Simulation summary

HSE06 predicts that Sc2In2Ga3N7 [Cm] has an average nearest-neighbor distance around Ga (CN = 6) of 2.184 Å.
rev-vdW-DF2 predicts that a substitutional Sn impurity at the Sb site (Sn_Sb) (site 4 of 4) in Sb4 Te3 [No. 12] (1 of 24 replaced) (remark: doubtful: it includes the strain energy of another functional's geometry) has a substitution energy of -0.3 eV.
AM05 predicts that fluorite CaF2 has a theoretical largest energy gap near the Fermi level of 7.347 eV and a theoretical HOMO-LUMO gap of 7.347 eV. As measured, it has an optical gap of 11.11 eV (single crystal, synchrotron normal-incidence reflectance).
r²SCAN predicts that the neutral In self-interstitial (In_i) in In7 Sn2 [No. 162] (27-atom host supercell, In-rich regime) (remark: doubtful: it includes the strain energy of another functional's geometry) has an E_form of 1.3 eV.
r²SCAN predicts that a substitutional Ba impurity at the Mg site (Ba_Mg) in C2 Mg1 [No. 136] (1 of 8 replaced) has a substitution energy of 1.0 eV.
r2SCAN+rVV10+SOC predicts that a substitutional Ga impurity at the Al site (Ga_Al) (next to 2 Co and 6 Ru) in Al3 Co1 Ru2 [No. 69] (1 of 12 replaced) has a substitution energy of 0.7 eV.
rev-vdW-DF2 predicts that RhNi4Cu15 [P4/mmm] has a mean density of states in a window of roughly ±0.4 eV centred on EF of 0.734 states/eV per atom.
LDA predicts that the (100) surface of MnFeSn4 [I422] (6.5 Å film) (remark: doubtful: it includes the strain energy of another functional's geometry) has a surface energy γ of 1.2 J/m2.
r2SCAN+rVV10 gives Cr1 Ta4(100) [No. 87] (10.8 Å thick) a work function Φ of 4.1 eV.
r2SCAN+SOC predicts that ordered GaP0.4Sb0.6(100) [No. 44] (8.3 Å thick) (remark: doubtful: it includes the strain energy of another functional's geometry) has a surface energy γ of 0.6 J/m2.
HSEsol gives the neutral Cs self-interstitial (Cs_i) in As1 Bi1 Cd2 Cs2 [No. 99] (24-site supercell) a mean density of states in a window of roughly ±0.4 eV centred on EF of 0.151 states/eV per atom.
HISS predicts that TlAt [Fm-3m] has a theoretical direct gap Eg,dir of 2.371 eV.
TM predicts that Au2 Eu1 Ge2 [No. 139] has a mean density of states in a window of roughly ±0.4 eV centred on EF of 1.556 states/eV per atom, a spin polarisation of the electronic states near the Fermi level of 80.56 % and a largest local spin magnetic moment μ_spin of 6.408 Bohr magnetons.
AM05 gives a substitutional Mo impurity at the W site (Mo_W) in Al3 W1 [No. 25] (1 of 8 replaced) a mean density of states in a window of roughly ±0.4 eV centred on EF of 0.351 states/eV per atom.
GFN1-xTB (tight binding) predicts that a neutral W-on-Se antisite (site 5 of 6) in TaW3S2Se6 [Pm] (24-atom cell) has a mean density of states in a window of roughly ±0.4 eV centred on EF of 0.359 states/eV per atom.
HISS predicts that a neutral S vacancy defect (Vac_S) in a sheet of Ge1 S1 (32-site supercell) has a theoretical largest energy gap near the Fermi level of 1.871 eV and a theoretical HOMO-LUMO gap of 1.871 eV.
v2-sregTM predicts that Mo1 Zr5(110) [No. 123] (7.0 Å thick) has a work function Φ of 4.2 eV.
r²SCAN predicts that the (100) surface of FeSeO4 [Pmn21] (11.9 Å film) (remark: not the ground state) has a conduction band minimum below the vacuum level of 4.8 eV.
optB86b-vdW predicts that a neutral Y vacancy (17-fold site) in Y3Ru2Al9 [Immm] (42-atom cell, from the pure elements) (remark: doubtful: it includes the strain energy of another functional's geometry) has an E_form of 4.2 eV.
GGA-PBEsol gives Se6 Sn5(010) [No. 12] (6.1 Å thick) an average nearest-neighbor distance of 2.776 Å, a z_max − z_min of the slab's atomic positions of 3.945 Å and a shortest interatomic contact of 2.688 Å.
HSE06 predicts that K1 O4 Se1 [No. 2] has a theoretical band gap of 5.7 eV.
r2SCAN+rVV10 gives Sn substituting for In (site 1 of 4) in In4Se3S [R3m] (1 in 16) (remark: doubtful: it includes the strain energy of another functional's geometry) a substitution energy of 1.5 eV.
GGA-PBEsol predicts that ordered ZrSi0.5Ge0.5O4 [No. 119] has a bulk modulus of 212 GPa.
MS0 predicts that a neutral Al vacancy (14-fold site) in Rh2NiAl3 [P4/mmm] (24-atom cell, from the pure elements) (remark: doubtful: it includes the strain energy of another functional's geometry) has an E_form of 2.7 eV.